Simulation summary

Within DFT-HSE06, monoclinic Nb2Ta [C2/m] is found to have a lowest q = 0 optical phonon frequency ν_opt (minus sign if imaginary) of 136.8 cm-1. ZrTiPd [I4mm] was studied in PET-OMat-S (machine-learned potential), where its C44 equals 58.47 GPa, its Voigt-Reuss-Hill Poisson ratio ν_VRH equals 0.362, its isotropic aggregate V_P equals 4.816 km/s, its aggregate shear-wave velocity V_S equals 2.240 km/s and its Debye temperature from elastic constants equals 285.5 K. orthorhombic NbSi2 [Cmcm] (+2.4% biaxial strain in the (001) plane) was studied in MACE-MPA-0 (machine-learned potential), where its strain energy equals 11.68 meV per atom and its half-trace of the in-plane stress tensor (compression negative) equals 5.331 GPa. Ga3AlAs3Sb [R3m] (+2.4% shear strain between [0001] and [1-100]) was studied in DFT-HSE06, where its calculated E_g equals 0.7 eV. Within r²SCAN+D3(BJ), hexagonal BiHBr2 [P63/mmc] (on the lattice of YHBr2) is found to have an avg. NN distance r_NN of 2.602 Å and a mean distance d_avg of the 3 nearest atoms from the Bi site of 2.203 Å. RbCrTe2 [R3m] was studied in DFT-HSE06, where its atomic volume equals 31 Å3/atom. Within rigid-ion Morse (force field), LiNbO3-type MgTiO3 is found to have an atomic volume of 10 Å3/atom. Measurements on MgTiO3 (R-3) find a volume of 10.25 Å³/atom (diffraction). rhombohedral V4Cr [R-3m] was studied in DFT-PBEsol (remark: without LO-TO splitting), where its ω_max(Γ) equals 280 cm-1. Within vdW-DF2, triclinic BaSbO3 [P-1] is found to have an atomic volume of 16 Å3/atom. Within MACE-MPA-0 (machine-learned potential), tetragonal LuCoBN [P4/nmm] is found to have a C44 of 111.4 GPa, a Voigt-Reuss-Hill Poisson ratio ν_VRH of 0.280, an isotropic aggregate V_P of 5.965 km/s, an aggregate shear-wave velocity V_S of 3.300 km/s and a Debye temperature from elastic constants of 499.0 K. monoclinic BaSr2Cu3O6 [C2/m] was studied in DFT-r2SCAN, where its formation enthalpy equals -1.9 eV atom⁻¹. orthorhombic Co4CuAgAl2 [Cmmm] was studied in DFT-r2SCAN, where its mean density of states in a window of roughly ±0.2 eV centred on E_F equals 0.393 states/eV per atom, its spin polarization near the Fermi level equals -11.28 % and its maximum site-projected spin moment equals 1.634 Bohr magnetons. Within r²SCAN+D3(BJ)-ATM, Cs2Ag2ZnHgSe4 [C222] (remark: doubtful) is found to have an ε_∞ (isotropic average) of 6.601 and a n_∞ (orientational average) of 2.569. Heusler TiPd2Sn [Fm-3m] was studied in DFT-HSE06, where its formation enthalpy equals -0.8 eV atom⁻¹. tetragonal ZrNbSn [I4/mmm] (+2% biaxial strain in the (110) plane) was studied in MS0, where its atomic volume equals 22 Å3/atom. PbMgBiH [P4/nmm] (on the lattice of BaMgBiH) was studied in DFT-r2SCAN (remark: without LO-TO splitting), where its ω_max(Γ) equals 587 cm-1. cubic RhAsSe [P213] was studied in DFT-PBEsol, where its atomic volume equals 17 Å3/atom. Within RPA@r²SCAN, orthorhombic TiMoSi2 [Pmm2] (remark: doubtful: it includes the strain energy of another functional's geometry) is found to have a formation enthalpy of -0.3 eV atom⁻¹. YTiAl [P4/nmm] (on the lattice of YHfAl) was studied in DFT-PBEsol, where its phonon-limited in-plane resistivity ρ_ab at 300 K equals 101.8 μΩ·cm, its ρ_ph(300 K) along c equals 151.9 μΩ·cm, its e-ph coupling constant equals 0.526 and its electron MFP at 300 K equals 1.760 nm. Within DFT-PBEsol, tetragonal Pb2Zn2BiSbF2 [P4mm] is found to have a C33 of 61.08 GPa, a C44 of 8.12 GPa, a Voigt-Reuss-Hill Poisson ratio ν_VRH of 0.389, an isotropic aggregate V_P of 2.842 km/s, an aggregate shear-wave velocity V_S of 1.213 km/s and a Debye temperature from elastic constants of 146.4 K. cubic VMg3Se4 [P-43m] was studied in DFT-PBEsol, where its formation enthalpy equals -0.8 eV atom⁻¹. Within DFT-r2SCAN, rhombohedral MoNi2Si3 [R3m] is found to have an atomic volume of 14 Å3/atom. Within DFT-r2SCAN, TiCr3N4 [Pm-3m] (remark: not the ground state) is found to have a mean density of states in a window of roughly ±0.4 eV centred on E_F of 0.193 states/eV per atom and a spin polarization near the Fermi level of -20.59 %. chalcopyrite CuInS2 [I-42d] (-2% biaxial strain in the (100) plane) was studied in PET-MAD-S 1.6 (machine-learned potential), where its atomic volume equals 21 Å3/atom. In experiments on unstrained CuInS2 (I-42d), the volume is 21.04 Å³/atom (diffraction).